We ran PET-OMat-S (machine-learned potential) on neutral Va(In) in spinel cadmium indate (28-atom cell, from the pure elements) and found that its defect formation energy is 8.23 eV.
We ran GGA-PBE on CdSe (P63/mmc) and found that its volume is 23.9 Å^3/atom. Experiment gives CdSe (P63mc) a volume of 28.05 Å³/atom (diffraction).
We ran GGA-PBE on a (001) surface slab of WSi2 (tungsten disilicide) (about 8 Å thick) and found that its density of states within about 0.2 eV of the Fermi energy is 0.597 states/eV per atom.
We ran r2SCAN meta-GGA on a (11-20)-oriented Sb2 Sr1 Zn2 surface (P-3m1, No. 164) (9.0 Å film) (remark: doubtful: it includes the strain energy of another functional's geometry) and found that its specific surface energy is 0.48 J/m2.
When MoWO6 (P4mm) is calculated with GGA-PBEsol, the heat of formation is -2.12 eV per atom.
When In(Cd) in Cd1 O2 Zn1 (Pmm2, No. 25) (under +1% of biaxial strain in the (100) plane (on the ordered crystal's own axes), 25% In) is calculated with PBEsol+D3(BJ), the theoretical gap between the highest occupied and lowest unoccupied levels is 0.000 eV.
We ran r2SCAN meta-GGA on a (010)-oriented As1 B2 N1 surface (C2/m, No. 12) (4.0 Å film) (remark: doubtful: it includes the strain energy of another functional's geometry) and found that its specific surface energy is 1.32 J/m2.
We ran SevenNet-l3i5 (machine-learned potential) on Ba2 Bi2 O2 Se3 (C2/m, No. 12) and found that its lowest zone-center optical phonon frequency (negative if imaginary) is 41.51 cm⁻¹.
We ran DFT-LDA on a (010)-oriented Ge1 Si5 surface (Imm2, No. 44) (11.6 Å film, hydrogen-capped) (remark: doubtful: it includes the strain energy of another functional's geometry) and found that its γ (relative to bulk and molecular H2) is 0.116 J/m2.
When Cd1 Mg1 O4 Zn2 (P3m1, No. 156) is calculated with GGA-PBE, the a is 3.356 Å, the c lattice constant is 10.94 Å, the crystallographic density Dx is 5.158 g cm⁻³, the mean distance to the closest neighbouring atom is 2.015 Å and the shortest interatomic distance is 1.978 Å.
When Si(N) (site 5 of 6) in Al5 N6 Sc1 (Cm, No. 8) (1 in 18) is calculated with revTPSS (remark: doubtful: it includes the strain energy of another functional's geometry), the energy of substitution is 6.48 eV.
We ran r2SCAN meta-GGA on La(Th) in Sb1 Te1 Th1 (P4/nmm, No. 129) (1 in 8) and found that its a is 4.449 Å, its c lattice constant is 9.221 Å, its ⟨dNN⟩ (dopant site, 9-fold coordination) is 3.339 Å and its relative change in volume per atom is 0.459 %.